First-principles data

Calculations on a neutral Cu interstitial in MgZn3O4 (P-43m) (32-atom cell) with r2SCAN yield a calculated largest energy gap near the Fermi level of 1.571 eV and a calculated occupied-unoccupied gap of 0.000 eV. Measurements on Mg0.25Zn0.75O (alloy, wurtzite, P63mc) find a band gap of 3.8 eV (film, 300 K, optical absorption). With r2SCAN, we obtain for the SnGe(0 0 1) surface (Pmma, No. 51) (film thickness: 12.5 Å, termination: H) a VBM depth below vacuum of 4.73 eV. With SCAN, we obtain for Ta₄MoWC₂N₄ (Cm, No. 8) (remark: doubtful: it includes the strain energy of another functional's geometry) an alloy formation enthalpy from the Amm2 parent compounds Ta₂WCN₂ and Ta₂MoCN₂ of -0.007 meV/atom. Calculations on the Pt₂Sn₃(0001) surface (P6₃/mmc, No. 194) (d_slab = 13.0 Å) with PBEsol yield a mean nearest-neighbor separation of 2.719 Å, a film thickness measured between the outermost atomic centers of 11.08 Å and a separation of the closest pair of atoms of 2.677 Å.